ZnNiU (P-62m) was studied in r²SCAN, where its formation enthalpy equals -0.20 eV/atom.

Ni4PbO8(10-2) (P-1) was studied in r²SCAN, where its surface energy equals 0.62 J/m^2.

Within r²SCAN, FeMoTa6 (I4/mmm) (remark: 55% if the elements aren't told apart) is found to have a fraction of the Wulff shape covered by the predominant {hkl} family of 40 %.

Within r²SCAN, IrPS(511) (P2_13) (remark: may be polar) is found to have a surface energy of 2.02 J/m^2.

uranyl pyrovanadate (P2_1/c) was studied in r²SCAN, where its average volume per atom equals 16.1 Å³ per atom. Experiment gives it a volume of 15.70 Å³/atom (diffraction).

A V_{Pd} center in PdSrTeO6 (P312) was studied in the study of a defect (r2SCAN, against HSE06's band edges), where its E_f(defect) at EF = (EV + EC)/2 for the most favorable chemical potentials equals 6.10 eV.

SrCaLaBiO6 (Pc) was studied in r2SCAN+rVV10, where its formation enthalpy equals -2.71 eV/atom.

CoMgSi2(041) (Cmcm) was studied in RPBE, where its E_ads of CO (RPBE) equals -1.24 eV.

Within GW (G0W0@r2SCAN), Zn2SeS (P-4m2) (start: r²SCAN) is found to have a computed band-gap energy of 3.14 eV.

Within r²SCAN, Na5H13C4P2O16 (C2/c) is found to have a formation enthalpy of -1.43 eV/atom.

Within BEEF-vdW, on RPBE's structures, Ga3Fe7(510) (C2/m) (remark: relaxed again to a b axis 9% longer than its try's) is found to have an adsorption energy ΔE_O calculated with the BEEF-vdW functional of -0.46 eV.

NiLaGeH(001) (P4/nmm) (no spin) was studied in r²SCAN, where its work function φ equals 3.40 eV.

Within HSE, Hf5K4O12 (P-3m1) is found to have an average volume per atom of 14.4 Å³ per atom.

Within r²SCAN, AuAgTe (C2/m) is found to have a formation enthalpy of -0.10 eV/atom.

Within HSE, ZnO (F-43m) is found to have a computed min. direct gap of 2.38 eV, a volumetric mass density of 5.66 g/cm3 and an E_hull (compound itself excluded from the hull) of 11 meV per atom. As measured, it has a band gap of 3.27 eV (zinc blende). As measured, ZnO (zincite, P63mc) has a density of 5.61 g/cm³.

Within the study of doping limits (r2SCAN, against HSE06's band edges), Sr5BaO6 (C2/m) is found to have an n-type doping limit below the conduction band minimum of -0.09 eV and a p-type Fermi-level pinning energy above the valence-band maximum of 0.23 eV.